DFT results

Q: What does r²SCAN+D3(BJ) give for tetragonal SrSb$_4$O$_6$Br$_2$ (I4/mmm, tetragonal) (biaxially strained by +1.5% in the (001) plane)?
A: The V/N is 17.9 Å3/atom.

Task: estimate the EAM (force field) result for Ti3Pd5 (P4/mmm) (-1.2% uniaxial strain along [100]).
Answer: V/N 16.4 Å3/atom

Task: estimate the r²SCAN result for monoclinic Sn$_3$Ge$_7$Si$_2$ (Cm, monoclinic) (biaxially strained by -1% in the (010) plane).
Answer: V/N 24.7 Å3/atom

Task: estimate the CHGNet 0.3.0 (machine-learned potential) result for tetragonal CoCeSi (P4/nmm, tetragonal) (uniaxially strained by +0.75% along [001]).
Answer: V/N 18.2 Å3/atom

Q: What does r²SCAN give for C15 Co$_2$Hf (Fd-3m, cubic)?
A: The V/N is 13.6 Å3/atom.
Experimentally, Co2Hf (Fd-3m) has a volume of 13.68 Å³/atom (diffraction).

Q: What does GGA-PBEsol give for tetragonal Cs$_2$I$_3$BrF$_2$ (I4mm, tetragonal)?
A: The V/N is 36.5 Å3/atom.

Q: What does revTPSS give for tetragonal Al$_6$ScMg (P4/mmm, tetragonal) (biaxially strained by -1% in the (001) plane)?
A: The V/N is 16.9 Å3/atom.

Task: estimate the r²SCAN result for orthorhombic GaYSc$_3$N$_5$ (Imm2, orthorhombic).
Answer: V/N 11.8 Å3/atom

Q: What does HSE give for orthorhombic Bi$_2$SbSe$_4$ (Imma, orthorhombic)?
A: The V/N is 29.3 Å3/atom.

Task: estimate the r²SCAN result for tetragonal Sn$_2$Ca$_3$O$_7$ (I4/mmm, tetragonal).
Answer: V/N 13.4 Å3/atom

Q: What does PET-OMAD-S (machine-learned potential) give for cubic Zn$_7$Ni (Fm-3m, cubic)?
A: The V/N is 13.1 Å3/atom.

Task: estimate the HSE result for ScRhGe (P-62m).
Answer: V/N 16.3 Å3/atom

Q: What does MEAM (force field) give for rhombohedral NiCoFeMn (R3m, rhombohedral)?
A: The V/N is 11.5 Å3/atom.

Q: What does r²SCAN+D3(BJ) give for monoclinic C$_2$H$_6$Hg (P2$_1$/c, monoclinic)?
A: The V/N is 10.5 Å3/atom.

Task: estimate the r²SCAN result for CoIn2 (Fddd) (at 10 GPa).
Answer: V/N 16.6 Å3/atom
Measurements on CoIn2 (Fddd) at ambient pressure find a volume of 18.46 Å³/atom (diffraction).

Task: estimate the GGA-PBEsol result for NaCl-type cobalt mononitride.
Answer: V/N 7.7 Å3/atom

Q: What does HSE06+D3 give for rhombohedral arsenic(III) chloride (R-3, rhombohedral) (under 6 GPa)?
A: The V/N is 22.5 Å3/atom.

Task: estimate the PET-MAD-S 1.6 (machine-learned potential) result for delafossite CuAlO2 (R-3m).
Answer: V/N 9.9 Å3/atom
Measurements on CuAlO2 (R-3m) find a volume of 10.04 Å³/atom (diffraction).

Q: What does r²SCAN give for Sn4C2TeSe (P-6m2) (at 3 GPa)?
A: The V/N is 19.7 Å3/atom.

Task: estimate the HSE result for Cs2Cu2ZrTe4 (C222) (-0.75% biaxial strain in the (001) plane).
Answer: V/N 34.2 Å3/atom

Task: estimate the rigid-ion Morse (force field) result for CaTiGe2O7 (C2) (-1% biaxial strain in the (001) plane).
Answer: V/N 12.5 Å3/atom

Task: estimate the LDA+U result for orthorhombic Ti$_2$LaKO$_6$ (Amm2, orthorhombic) (input structure: Amm2 (No. 38)).
Answer: V/N 11.6 Å3/atom

Task: estimate the GGA-PBEsol result for triclinic ZnCdMgSe$_2$S (P1, triclinic).
Answer: V/N 24.3 Å3/atom

Q: What does GGA-PBEsol give for monoclinic FeSeO (P2$_1$/c, monoclinic)?
A: The V/N is 11.6 Å3/atom.